| Formula | Symmetry | System | Method | Remark | Result | experiment |
|---|---|---|---|---|---|---|
| α-Ti | P63/mmc, No. 194 | - | PET-OMat-S (machine-learned potential) | - | atomic volume 17.3 Å^3/atom | volume = 17.66 Å³/atom (diffraction) |
| TiPbSr2O6 | P4mm, No. 99 | - | WC | doubtful: it includes the strain energy of another functional's geometry | enthalpy of formation -2.43 eV atom⁻¹ | - |
| Nb2AsP | Cm, No. 8 | -1% [100] uniaxial strain | PET-OMAD-S (machine-learned potential) | - | strain energy 0.893 meV atom⁻¹; σ (uniaxial, tension positive) -1.699 GPa | - |
| Pd2PtHfGe2 | P2/m, No. 10 | shear strain of +2.4% between the [100] and [010] directions | DFT-PBE | - | calculated band gap E_g 0.00 eV | - |
| Ta2O5 | Pmm2, No. 25 | under biaxial strain of -1% in the (001) plane | DFT-PBE | - | conduction-band effective mass 0.58 mₑ | - |
| Al6NiCo2Ru3 | Cmmm, No. 65 | - | PET-OMat-S (machine-learned potential) | without LO-TO splitting | top zone-centre optical mode 360 cm⁻¹ | - |
| FeCo3 | Pm-3m, No. 221 | - | DFT-PBE | - | mean density of states in a window of roughly ±0.2 eV centred on E_F 1.019 states/eV per atom; ⟨v_F⟩ 3.125 10⁵ m/s; spin polarisation near the Fermi level -68.08 %; largest on-site spin moment 2.605 Bohr magnetons | - |
| MoWO6 | I4/mmm, No. 139 | under biaxial strain of -1.5% in the (100) plane | DFT-PBEsol | - | calculated minimum direct energy gap 0.202 eV | - |
| alpha-quartz SiO2 | P3221, No. 154 | +2% (0001) biaxial strain, out-of-plane dimension fixed | PBE0@PBE | - | calculated minimum direct energy gap 8.472 eV | unstrained SiO2 (P42/mnm): optical gap = 8.75 eV (single crystal, 290 K, optical absorption threshold) |
| Ti2W2C3Si | P-3m1, No. 164 | - | DFT (r2SCAN) | - | mean density of states in a window of roughly ±0.4 eV centred on E_F 0.381 states/eV per atom | - |
| Co3O4 | Fd-3m, No. 227 | - | DFT (r2SCAN) | - | largest on-site spin moment 2.613 Bohr magnetons | ordered moment = 3.25 μB (for Co, 4.2 K, Co2+ site) |
| InScAl2O6 | I-42m | - | DFT-PBE | - | directional harmonic mean hole mass ⟨1/m_h*⟩⁻¹ 0.985 mₑ | - |